PBE0@PBE predicts that Ga2AlP3 (gallium aluminum phosphide) (P3m1) has a calculated minimum direct band gap of 3.289 eV. GW (G0W0 from PBE) gives MgZnO2 (P3m1) (+1.2% biaxial strain in the (0001) plane) a calculated minimum direct band gap of 3.324 eV. Experiment gives MgZnO2 (alloy, P63mc) a band gap of 4.5 eV (film). DFT-PBEsol gives GaBNP (P-6m2) a calculated minimum direct band gap of 0.430 eV. DFT (r2SCAN) predicts that zinc-blende CdS (F-43m) has a calculated minimum direct band gap of 1.527 eV. Measurements on it find a band gap of 2.4 eV (sphalerite). hybrid DFT (HSE06) gives ScIn2GaO6 (scandium indium gallium oxide) (R3) ((0001) in-plane biaxial strain of -2.4%) a calculated minimum direct band gap of 4.032 eV. HSE03 gives Cs2AgYI6 (cesium silver yttrium iodide) (Fm-3m) a calculated minimum direct band gap of 3.620 eV. r2SCAN+rVV10 gives 2H-WTe2 (P6_3/mmc) a calculated minimum direct band gap of 1.062 eV. HSEsol gives GeSe (P63mc) a calculated minimum direct band gap of 1.659 eV. In experiments on GeSe (Pnma), the smallest direct gap is 1.15 eV (single crystal, room-temperature absorption). HSE06@PBE gives TeO2 (P43212) a calculated minimum direct band gap of 3.979 eV. In the lab, it shows a smallest direct gap of 3.79 eV (alpha-TeO2 (paratellurite), powder, diffuse reflectance spectroscopy). rev-vdW-DF2 predicts that CdSn2ZnO4 (cadmium tin zinc oxide) (Imm2) (under 3 GPa pressure) has a calculated minimum direct band gap of 1.093 eV. GW (G0W0 from PBE) gives ordered InP0.5As0.5 (P-4m2) ((100) in-plane biaxial strain of -1%) a calculated minimum direct band gap of 0.756 eV. HSEsol predicts that scheelite-type SrMoO4 (I41/a) (+4.5% shear strain between [001] and [110]) has a calculated minimum direct band gap of 5.136 eV. DFT (r2SCAN) gives ordered AlAs0.75Sb0.25 (R3m) a calculated minimum direct band gap of 1.079 eV. PBE+SOC predicts that ZrSnO4 (zirconium tin oxide) (Cmmm) has a calculated minimum direct band gap of 2.146 eV. hybrid DFT (HSE06) predicts that SbGaS2Te (Imm2) has a calculated minimum direct band gap of 0.452 eV. GW (G0W0 from PBE) gives ordered Hf0.5Zr0.5O2 (Pmmn) a calculated minimum direct band gap of 5.886 eV. DFT-PBE gives Sr2HfPbO6 (strontium hafnium lead oxide) (I4/m) a calculated minimum direct band gap of 2.811 eV. DFT-PBE predicts that HfSiO4 (F-43m) ((111) in-plane biaxial strain of +2%, no out-of-plane cell relaxation) has a calculated minimum direct band gap of 4.689 eV. DFT-PBEsol predicts that SrTiO3 (strontium titanium oxide) (P6_3/mmc) (uniaxial strain ∥ [1-100]: +2%, transverse dimensions constant) has a calculated minimum direct band gap of 1.859 eV. Experimentally, unstrained SrTiO3 (Pm-3m) has a smallest direct gap of 3.85 eV (spectroscopic ellipsometry at room temperature). DFT (r2SCAN) predicts that BaPbO3 (barium lead oxide) (Imma) (-0.5% uniaxial strain parallel to [100]) has a calculated minimum direct band gap of 0.289 eV. DFT (r2SCAN) gives LuTaO4 (lutetium tantalum oxide) (P-4m2) a calculated minimum direct band gap of 3.241 eV. DFT-PBEsol gives Cd5MgS3Se3 (P3m1) a calculated minimum direct band gap of 0.682 eV. HSE06@PBE gives 4H-SiC a calculated minimum direct band gap of 4.434 eV. In the lab, SiC (cubic, F-43m) shows a smallest direct gap of 6.0 eV (300 K). GW (G0W0 from PBE) gives α-alane (AlH3) ((10-10) in-plane biaxial strain of -1.5%) a calculated minimum direct band gap of 4.953 eV. In experiments on unstrained AlH3 (R-3c), the optical gap is 3.72 eV (powder, UV-vis diffuse reflectance absorption edge).